KCu4AsS4 (P21): theory against experiment

### Volume
| source | value | notes |
|---|---|---|
| rVV10 | 20.02 Å³/atom | calculated |
| DFT-PBEsol | 18.67 Å³/atom | calculated |
| DFT-PBE | 20.02 Å³/atom | calculated |
| r2SCAN+D3 | 18.78 Å³/atom | calculated |
| revPBE+D3 | 18.19 Å³/atom | calculated |
| DFT-r2SCAN | 19.36 Å³/atom | calculated |
| BEEF-vdW | 20.73 Å³/atom | calculated |
| PBE0 | 19.99 Å³/atom | calculated |
| DFT-HSE06 | 20.04 Å³/atom | calculated |
| r2SCAN0 | 19.66 Å³/atom | calculated |
| optB88-vdW | 19.73 Å³/atom | calculated |
| DFT (LDA) | 17.87 Å³/atom | calculated |
| HSEsol | 19.09 Å³/atom | calculated |
| SCAN | 19.16 Å³/atom | calculated |
| measured | 19.65 Å³/atom | 293 K, diffraction |